First-principles data

## PtCo2Si6 [No. 164]
PBEsol results
ρ_calc: 6.550 g cm⁻³
avg. NN distance rNN: 2.292 Å
cell parameter a: 3.799 Å
lattice constant c: 9.764 Å
Pt-site bond length averaged over the 8 nearest neighbours: 2.487 Å

## AuNa3H4O4 [No. 8]
PBEsol results
volume: 10 A^3/atom

## AlSb [F-43m], on the lattice of GaSb
SevenNet-l3i5 (machine-learned potential) results
arithmetic mean of the Voigt and Reuss shear moduli: 14.74 GPa
VRH-averaged elastic modulus E: 40.69 GPa
stiffness matrix element C11: 70.50 GPa
stiffness matrix element C12: 49.77 GPa
stiffness matrix element C44: 18.66 GPa
Poisson's ratio from the Hill-averaged bulk and shear moduli: 0.380
experiment: unstrained AlSb (F-43m): shear modulus = 32.5 GPa (isotropic average), Young's modulus = 83 GPa (polycrystal, 298 K), C44 = 40.76 GPa (single crystal, 298 K), Poisson's ratio = 0.268 (isotropic average of measured elastic constants); unstrained AlSb (ZnS type, F-43m): C11 = 89.4 GPa (single crystal, adiabatic); unstrained AlSb (cubic, F-43m): C12 = 43.4 GPa

## Al4NAs2Sb [No. 160]
PBE results
E_form: -0.3 eV/atom

## ZnMn [No. 221]
PBE results
volume: 13 A^3/atom
experiment: volume = 14.47 Å³/atom (diffraction)

## MnSi [P63/mmc], started as wurtzite
optB88-vdW results
remark: doubtful: it includes the strain energy of another functional's geometry
E_form: 0.3 eV/atom
experiment: MnSi (P213): formation enthalpy = -58.8 kJ/mol (298 K)

## NiAs-type MoN [No. 194], biaxial ε∥ = +1.5%, (0001) plane
PBE results
D(E) averaged from about 0.2 eV below to about 0.2 eV above EF: 0.494 states/eV per atom
Fermi-surface average of vF: 6.662 10⁵ m/s
strain energy: 8.939 meV atom⁻¹
average of the two in-plane principal stresses (tension taken as positive): 9.137 GPa

## MnO2 [No. 102], biaxial ε∥ = -1%, (001) plane
PBE results
direction-averaged hole mass mh (harmonic mean): 2.112 m0
largest on-site spin moment: 2.509 μ_B
strain energy: 2.407 meV atom⁻¹
average of the two in-plane principal stresses (tension taken as positive): -3.786 GPa
experiment: unstrained MnO2 (P42/mnm): ordered moment = 2.34 μB (for Mn)

## K3SbTe4 [No. 161], under uniaxial strain of -2.4% in the [11-20] direction
PW91 results
electron effective mass m*: 0.45 m0

## Ba4Ni6WO16 [I-4m2]
PBE+U results
largest on-site spin moment: 2.040 μ_B

## Zr2LaKO6 [No. 25]
MACE-MPA-0+D3(BJ) (machine-learned potential) results
volume: 14 A^3/atom

## ordered Cd0.5Hg0.5S [No. 115], [110]–[001] shear strain: +6.75%
CHGNet 0.3.0+D3(BJ) (machine-learned potential) results
strain energy: 4.260 meV atom⁻¹
σ_shear: 0.697 GPa